Calculated properties

Task: estimate the r²SCAN result for Mg₂CdTe₃ (space group Cmc2₁, #36).
Answer: average volume per atom 34.3 Å³/atom

Task: estimate the r²SCAN+SOC result for Ga3InAsSb2P (space group Pm).
Answer: formation energy from the elements -0.31 eV per atom

Task: estimate the r²SCAN result for Pb₂BeS₃ (space group Immm, #71).
Answer: formation energy from the elements -0.51 eV per atom

Task: estimate the HSE result for TiV₂WN₄ (space group P3m1, #156) (remark: without LO-TO splitting).
Answer: highest phonon wavenumber at q = 0 (without LO–TO splitting) 690 cm^-1

In experiments on Cu2ZnSnS4 (I-4), the formation enthalpy is -467.6 kJ/mol.
Task: estimate the MACE-MPA-0 (machine-learned potential) result for CZTS (Cu₂ZnSnS₄) (space group P-42m, #111).
Answer: formation energy from the elements -0.46 eV per atom

Q: What does evGW0@PBEsol give for CsNaAuBi (space group Ama2, #40)?
A: The theoretical E_g (direct) is 0.997 eV.

Task: estimate the HISS result for IrCoCuAl (space group F-43m, #216).
Answer: density of states within about 0.2 eV of the Fermi energy 0.268 states/eV per atom, spin polarization P close to the Fermi level -20.37 %, VRH shear modulus G 71.18 GPa, Young's modulus E in the Hill approximation 189.2 GPa, C11 229.7 GPa and C12 162.1 GPa

Q: What does optB88-vdW give for Ag₂AuTlTiTe₄ (space group P-42m, #111)?
A: The directionally averaged hole effective mass (harmonic mean) is 0.413 m_0, the C11 is 41.04 GPa, the C12 is 27.97 GPa, the C13 is 27.90 GPa and the C33 is 40.58 GPa.

Q: What does PET-OMAD-S (machine-learned potential) give for Ti₂In (space group P6₃/mmc, #194)?
A: The formation energy from the elements is -0.17 eV per atom.

Task: estimate the r²SCAN result for Rh₅Cu (space group P4/mmm, #123).
Answer: cell length a 2.689 Å, lattice parameter c 11.12 Å, mass density 11.94 g cm⁻³, average nearest-neighbor distance ⟨d_NN⟩ 2.642 Å, shortest bond length from Cu to its first coordination sphere 2.616 Å and d_max from Cu to its first coordination shell 2.689 Å

Task: estimate the DFT-LDA result for Ge2NiCl6 (space group P-3).
Answer: minimum optical phonon frequency ω_min at the Γ point (imaginary modes negative) 80.13 cm^-1

Task: estimate the HSE result for L12 Pt₃Ag (space group Pm-3m, #221).
Answer: minimum optical phonon frequency ω_min at the Γ point (imaginary modes negative) 125.2 cm^-1